- lead cadmium sulfide Pb₂CdS₃ (space group #71), (100) face, t_film = 8.0 Å: WC EA 3.4 eV
- NbTi2Te6 (space group C2/m): rev-vdW-DF2 DOS within ~0.2 eV of EF 0.628 states/eV per atom
- V2MoGe6 (space group C222), (001) surface, 19.7 Å film: BLYP electron work function 3.8 eV
- germanium(IV) oxide (space group #62): DFT-HSE06 V/N 13 Å³/atom; vs measured: GeO2 (P42/mnm): volume = 9.23 Å³/atom (diffraction)
- cadmium tin diarsenide (space group #115), V(Sn)×, cell size N_atoms = 32: DFT-r2SCAN average nearest-neighbor outward relaxation at the defect site -0.400 angstrom, largest displacement magnitude among host-lattice atoms 0.414 angstrom
- intermetallic Ni₂AuSn₄ (space group #166), Mo(Au), 1 of 4 replaced: DFT-r2SCAN DOS within ~0.4 eV of EF 0.400 states/eV per atom
- sodium monophosphide (space group #19): DFT-r2SCAN computed smallest direct gap 1.254 eV
- intermetallic LaCuIn₂, film, in (001) orientation,, ≈11-Å-thick layer with the outermost In substituted by Cd, indices in the ordered crystal's lattice basis: DFT-PBEsol average nearest-neighbor distance 2.851 angstrom, z_max − z_min of the atomic positions 10.00 angstrom, dNN between a substituted site and the rest of the film 2.868 angstrom